Within WC, the (10-10) facet of AgNiSn2 (#164) (3.6 Å film) (remark: doubtful: it includes the strain energy of another functional's geometry) is found to have a γ_surf of 0.90 J m-2.
A neutral N interstitial in HfZr4N5 (#87) (30-atom cell, from the pure elements) was studied in GGA-PBEsol, where its E_f equals 2.72 eV.
Within GGA-PBEsol, the (11-20) surface of ScInO3 (R3c) (10.8 Å film) is found to have an EA of 4.52 eV.
Mg3Sn (#194) was studied in PET-OMat-S (machine-learned potential) (remark: without LO-TO splitting), where its top zone-centre optical mode equals 240 cm⁻¹.
Within r2SCAN+D4, the (0001) facet of Ag2In3 (#164) (5.8 Å film) (remark: doubtful) is found to have a DOS near EF (about ±0.2 eV) of 0.238 states/eV per atom.
Au incorporated on the Mg sublattice (site 3 of 3) in Mg5ZnO6 (#12) (10% Au) was studied in HSE06@PBE (remark: doubtful), where its theoretical widest DOS gap near the Fermi level EF equals 1.537 eV.
Within PBE+D4, Li2Ag3Au3 (#187) is found to have a DOS near EF (about ±0.4 eV) of 0.266 states/eV per atom.
Within LAK, Sb incorporated on the As sublattice in α-Rh2As (25% Sb) is found to have a DOS near EF (about ±0.4 eV) of 0.384 states/eV per atom.
Within GFN1-xTB (tight binding), ZrGeSi4N8 (Pm) (remark: doubtful) is found to have an average electron effective mass of 3.40 m_e.
The (11-20) surface of Al5PAs3Sb (R3m) (8.1 Å film) was studied in LDA, where its E_vac − E_VBM equals 5.37 eV.
Within GGA-PBE, Sc2InAl3N6 (#156) is found to have an average electron effective mass of 0.33 m_e.
A neutral vacant C site (site 1 of 5) in HfTa3WC5 (#8) (30-atom cell, from the pure elements) was studied in rev-vdW-DF2 (remark: doubtful: it includes the strain energy of another functional's geometry), where its E_f equals 1.09 eV.
Within GGA-PBE, the (11-20) facet of In2Ga2P3As (#160) (8.2 Å film) is found to have an EA of 3.88 eV.
Within GGA-PBEsol, the (110) facet of rock-salt TaC (9.4 Å film) is found to have a γ_surf of 3.58 J m-2. Measurements on TaC (phase not stated) find a mean surface energy of 1.29 J/m² (1373 K).
A neutral Xe interstitial in HfTi3O8 (C222) (36-atom cell) was studied in HSEsol, where its theoretical widest DOS gap near the Fermi level EF equals 3.687 eV and its theoretical electronic gap between occupied and empty levels equals 3.687 eV.
Ti4Pt4SnPb3 (#215) was studied in GGA-PBE (remark: doubtful: it includes the strain energy of another functional's geometry), where its E_mix (ref. TiPtSn and TiPtPb, both F-43m) equals -0.181 meV/atom.
Within PBEsol+D3(BJ)+SOC, an ultrathin sheet of beta-GaSe (#194) (1 layer) is found to have a theoretical Eg^dir of 2.052 eV. Experiment gives bulk GaSe (P63/mmc) a smallest direct gap of 1.97 eV (powder, diffuse reflectance).
Within MS2, WMoS2Se2 (#8) (remark: doubtful: it includes the strain energy of another functional's geometry) is found to have an enthalpy of formation of -0.73 eV atom⁻¹.
Within GGA-PBE, a neutral vacant Se site in NaCuSe (#67) (under +0.8% of biaxial strain in the (110) plane, 24-atom cell) is found to have an average outward displacement of the defect's nearest neighbors of -0.286 Å and a maximum host-atom displacement of 1.202 Å.
A neutral vacant Sn site in zinc-blende SiSn (32-atom cell) was studied in GGA-PBEsol (remark: doubtful: the moment doesn't fit the electron count, so bands are partly filled on this k-mesh), where its net spin magnetic moment per cell equals 0.506 μB and its maximum spin magnetic moment on a single atom equals 0.026 μB.
Within AM05, TaNbP2O10 (#99) is found to have a theoretical electronic band gap of 3.24 eV.
TaNbO2S2 (Cm) was studied in PBE+D3(BJ), where its unit cell dimension a equals 11.35 Å, its unit-cell parameter b equals 3.166 Å, its lattice parameter c equals 5.298 Å, its calculated density equals 6.457 g/cm³, its avg. NN distance rNN equals 2.185 Å and its lattice angle β of the conventional cell equals 90.03 deg.
Within GGA-PBEsol, the (110) facet of beta-HgS (#216) (14.6 Å film) is found to have a γ_surf of 0.24 J m-2.
GaB5Sb6 (Cm) was studied in r²SCAN, where its enthalpy of formation equals 0.32 eV atom⁻¹.